Calculated properties

Experimentally, CoPt3 (Pm-3m) has a saturation moment per atom of 0.61 μB. At the r2SCAN level, CoPt3 (Pm-3m, No. 221) shows a net moment of 0.8 μB per atom.
According to HSE06, Be2C4SiW2 (P3m1, No. 156) has a volume of 9 Å³ per atom.
At the r2SCAN level, Ba2Ti3Nb5O12 (P4mm) shows a density of 6.38 g/cm³, an energy above competing phases of 8 meV/atom, a cohesive energy of 6.66 eV/atom and a states at Fermi level of 0.27 per eV per atom.
At the r2SCAN level, the (13-1) surface plane of YTiTaO6 (yttrium titanium tantalate) (P21/c, No. 14) shows a surface energy of 1.3 J/m².
According to r2SCAN, Ca3F4P2 (Pmm2, No. 25) has a bulk modulus of 71 GPa.
According to HSE06, As2Be3SiTe2 (Cmm2, No. 35) has a calculated least direct gap of 1.02 eV.
According to r²SCAN+rVV10, BO6TaTe (P31c, No. 159) has a volume of 13 Å³ per atom.
At the strained cells' stresses (r²SCAN) level, CdZnGe2O6 (R3) (temperature: 300, bands: hse06, carriers: electrons, doping: 19) shows a longitudinal modulus, as AMSET was given it of 350 GPa.
According to a fit to the RPA's screening (on r²SCAN's bands), ZrV2O7 (zirconium vanadate) (R-3, No. 148) has an inverse range of the screening of 1.13 Å⁻¹.
At the r²SCAN+rVV10 level, BiNbO4 (bismuth niobate) (C2/c, No. 15) shows a shear modulus of 55 GPa and a Young's modulus of 148 GPa.
In experiments on YAsO4 (I41/amd), the volume is 12.40 Å³/atom (diffraction). At the r2SCAN level, YAsO4 (yttrium arsenate) (P21/c, No. 14) shows a volume of 12 Å³ per atom.
At the HSE06+D3 level, Cs6GaSb3 (P63/mmc, No. 194) shows a calculated band gap of 0.3 eV.
At the HSE06 level, ZrSnO4 (Cmmm) shows a lattice thermal conductivity in its best direction at 300 K by the Boltzmann equation in HSE06 of 40.31 W/(m K).
According to Meep, on r²SCAN, NaLaAl4Si4 (P-3m1) has a wire-grid extinction ratio at 365 nm of 53.0 dB and a wire-grid transmittance at 365 nm of 59 %.
At the r2SCAN level, O12Sr4Ta3Ti (P4/mmm, No. 123) shows a shear modulus of 99 GPa and a Young's modulus of 252 GPa.
According to r²SCAN+rVV10, the Mo2Tc (103) surface (P42/mmc, No. 131) has a surface energy of 3.6 J/m².